DFT results

With r2SCAN, we obtain for ordered Hg0.5Zn0.5O [C2/c, No. 15] a density of 8.77 g/cm³, an energy above competing phases of 55 meV/atom and a cohesive energy of 2.87 eV/atom. In the lab, PbTiO3 (distorted CaTiO3 type, P4mm) shows a formation enthalpy of -286.5 kcal/mol, or -2.485 eV/atom (298 K). Calculations on cubic perovskite lead titanate with r²SCAN+rVV10 yield a formation energy of -2.59 eV per atom. With HSE06, we obtain for In2BiSe4I [Pnma, No. 62] a calculated band gap of 2.14 eV. Calculations on Ga5PdY [P4/mmm, No. 123] with r2SCAN yield a shear modulus of 41 GPa and a Young's modulus of 107 GPa. Calculations on the Os2ZrSc (110) surface [Fm-3m, No. 225] with the study of adsorption in HSE06+D4 (starting from r²SCAN's structures) yield an adsorption energy of CO by HSE06+D4 of -3.24 eV. With r²SCAN+rVV10, we obtain for PbGe2I6 [R-3, No. 148] a bulk modulus of 17 GPa. With r2SCAN, we obtain for the neutral point defect V(Cd) in ordered Mg0.5Cd0.5Se [Pna21, No. 33] a change of the net moment by a vacancy of 0.00 μB. Calculations on Na2GeTeO6 [R3, No. 146] with r2SCAN yield a bulk modulus of 94 GPa. In the lab, Li2Ti6O13 (C2/m) shows a band gap of 3.52 eV (powder). With HSE06, we obtain for Li2Ti6O13 [C2/m] a calculated band gap of 4.63 eV. Calculations on Mg3Se2S [Cc] with r2SCAN yield a volume of 25.0 Å³ per atom. With r²SCAN+U, we obtain for ScNi2BiO6 [R3, No. 146] a net magnetic moment of 0.00 μB per atom. Calculations on Ru3V2Si [P-3m1, No. 164] with r2SCAN yield a largest atomic moment of 0.70 μB, a magnetisation of 0.00 T, a size of the spin polarisation at Fermi level of 0.00 % and a lead of parallel spins over the best other order of -18 meV per magnetic atom. Calculations on the (10-10) surface of NbW4 [R-3m] with r2SCAN yield a work function of 4.12 eV. Calculations on Ba3Bi2O [Cmcm] with a learned potential, on slabs that it relaxed and DFT didn't yield a mean surface energy of the equilibrium shape, from slabs that a learned potential relaxed and DFT didn't of 0.508 J/m², a share of the equilibrium shape on its main form of face, from slabs that a learned potential relaxed and DFT didn't of 24 %, a flatness of the equilibrium shape, from slabs that a learned potential relaxed and DFT didn't of 1.23, an elongation of the equilibrium shape, from slabs that a learned potential relaxed and DFT didn't of 1 and a sphericity of the equilibrium shape, from slabs that a learned potential relaxed and DFT didn't of 0.96. Calculations on MnZnGe2O6 [R3, No. 146] with HSE06 yield a formation energy of -1.74 eV per atom. With r2SCAN, we obtain for the (101) surface of ReSi [P4/nmm] a surface energy of 2.32 J/m². With the study of adsorption in HSE06+D4 (starting from r²SCAN's structures), we obtain for the (100) surface of NiO [Fm-3m] an adsorption energy of OH by HSE06+D4 of 1.826 eV. With r2SCAN, we obtain for the CoRe3 (10-10) surface [P63/mmc, No. 194] a work function of 4.83 eV. Calculations on CoSmC2 [Cc, No. 9] with r²SCAN+rVV10 yield a bulk modulus of 182 GPa. With r2SCAN, we obtain for HfNiGe [Pnma] a density of 11.33 g/cm³, an energy above competing phases of 37 meV/atom, a cohesive energy of 5.73 eV/atom and a states at Fermi level of 0.12 per eV per atom. With r²SCAN+rVV10, we obtain for Hg3Sb2As4 [C2/c, No. 15] a net magnetic moment of 0.00 μB per atom. Calculations on the Cd2TeI3 (10-2) surface [P21/c, No. 14] (against: TiO2) with band alignment (HSE06, as a correction to r²SCAN+rVV10) yield a barrier for electrons from rutile TiO2 by HSE06 at the most stable face of 0.73 eV, a barrier for holes from rutile TiO2 by HSE06 of -1.38 eV and a limiting barrier from rutile TiO2 by HSE06 of -1.38 eV. With r²SCAN+U, we obtain for MnCaTeO6 [P312, No. 149] a net magnetic moment of 0.00 μB per atom. Calculations on Bi3Cd5O12 [R-3] with r2SCAN yield a density of 7.83 g/cm³, an energy above competing phases of 74 meV/atom, a cohesive energy of 3.38 eV/atom and a states at Fermi level of 0.13 per eV per atom. With r²SCAN+rVV10, we obtain for ordered In0.5Ga0.5Sb [I-42d, No. 122] a density of 5.66 g/cm³, an energy above competing phases of 5 meV/atom and a cohesive energy of 3.02 eV/atom. Calculations on Ca(SeH)I [P63mc] with the RPA on parting layers (on PBEsol's orbitals, with r²SCAN+rVV10's spacing and relaxation) yield an exfoliation energy by the RPA of 10.3 meV/Å². With r2SCAN, we obtain for SnAc2Te [I41/amd, No. 141] a density of 7.36 g/cm³, an energy above competing phases of -22 meV/atom, a cohesive energy of 4.55 eV/atom and a states at Fermi level of 0.12 per eV per atom. With r2SCAN, we obtain for the point defect O(i) in Ga4SrO7 [C2/c, No. 15] a binding energy of one added O atom of -1.33 eV, a volume that one added O atom takes up of 6.8 Å³ and a change of the cell's net moment with one O atom added of 0.00 μB. Calculations on yttrium scandate [Pnma, No. 62] with r²SCAN+U+rVV10 yield a net magnetic moment of 0.00 μB per atom. Calculations on TiW7 [P4/mmm] with r2SCAN yield a volume of 15.8 Å³ per atom. With HSE06, we obtain for SnTe7S8O32 [P1, No. 1] a formation energy of -1.00 eV per atom. With r2SCAN, we obtain for ZnSiAsP [Cc, No. 9] a formation energy of -0.34 eV per atom.